Computed values

Compound  Space group  Method  Volume [Å³/atom]  expt.
monoclinic HfMoO5  Cm, #8  DFT-r2SCAN  14.2  -
monoclinic yttrium niobate  P21, #4  DFT-PBEsol  11.8  YNbO4 (C2/c): volume = 12.22 Å³/atom (diffraction)